α-strontium metatantalate by r²SCAN → heat of formation -3.3 eV/atom
CaGeF [R-3m] by r²SCAN → heat of formation -2.4 eV/atom
LiAlMo2O8 [R-3] by r²SCAN+U → heat of formation -2.3 eV/atom
tetragonal PtGaGe [P4/nmm, no. 129] by r²SCAN → heat of formation -0.5 eV/atom
K2NaInP2 [Ibam] by vdW-DF3-opt2 → heat of formation -0.5 eV/atom
LaAcO2Te [I4mm] by r²SCAN → heat of formation -3.3 eV/atom
V2WO8 [Cm] by r²SCAN → heat of formation -2.4 eV/atom
monoclinic antimony phosphate (SbPO4) [P21/m, no. 11] by vdW-DF3-opt2 → heat of formation -2.0 eV/atom
Cs2MgCl4 [Pnma] by r²SCAN+rVV10 → heat of formation -2.3 eV/atom
rhombohedral LiCu3Sn3O8 [R-3m, no. 166] by r²SCAN → heat of formation -1.4 eV/atom
K2(NH3)H2 [Cm] by rev-vdW-DF2 → heat of formation -0.3 eV/atom
Li2SbAs [P21/c] by r²SCAN → heat of formation -0.5 eV/atom
orthorhombic ZrRhSb [Pnma, no. 62] by r²SCAN → heat of formation -0.9 eV/atom
orthorhombic LuNi [Pnma, no. 62] by r²SCAN → heat of formation -0.5 eV/atom [measured: formation enthalpy -95 kJ/mol (give or take 0.023, by high-temperature direct synthesis calorimetry)]
tetragonal Rh2Al3P [P-4m2, no. 115] by GGA-PBEsol → heat of formation -0.6 eV/atom
Cu3PS4 [Pmn21] by HSE06 → heat of formation -0.4 eV/atom
Hg4TaCl6 [C2/m] by r²SCAN+rVV10 → heat of formation -1.1 eV/atom
orthorhombic AgTaS3 [Cmcm, no. 63] by r²SCAN → heat of formation -0.8 eV/atom
monoclinic ZnSb2F8 [C2/m, no. 12] by HSE06+D3 → heat of formation -2.4 eV/atom
trigonal PbGe2Br3Cl3 [P3, no. 143] by optB86b-vdW → heat of formation -0.9 eV/atom
trigonal Na8Ga26N25 [P3m1, no. 156] by r²SCAN → heat of formation -0.5 eV/atom
K6HgSe4 [P63mc] by r²SCAN+rVV10 → heat of formation -1.2 eV/atom
orthorhombic CsK2InP2 [Ibam, no. 72] by r²SCAN+rVV10 → heat of formation -0.5 eV/atom
tetragonal BaMgPt2 [I4/mcm, no. 140] by r²SCAN → heat of formation -0.5 eV/atom
tetragonal thorium nitride chloride (ThNCl) [P4/nmm, no. 129] by r²SCAN → heat of formation -2.4 eV/atom
rhombohedral K2TiWO6 [R3m, no. 160] by r²SCAN → heat of formation -2.6 eV/atom
rhombohedral cesium dichloroiodide (CsICl2) [R-3m, no. 166] by rev-vdW-DF2 → heat of formation -1.3 eV/atom [measured: formation enthalpy -511 kJ/mol (powder, reaction calorimetry with aqueous silver nitrate)]
orthorhombic PdGeS [Pca21, no. 29] by r²SCAN → heat of formation -0.5 eV/atom
orthorhombic Zr2Re6Pt [Immm, no. 71] by r²SCAN → heat of formation -0.1 eV/atom
rhombohedral Cs2TlAsBr6 [R-3, no. 148] by r²SCAN+rVV10 → heat of formation -1.2 eV/atom
LaLuN2 [R-3m] by r²SCAN+rVV10 → heat of formation -1.8 eV/atom
orthorhombic scandium oxybromide (ScOBr) [Pmmn, no. 59] by r²SCAN → heat of formation -3.1 eV/atom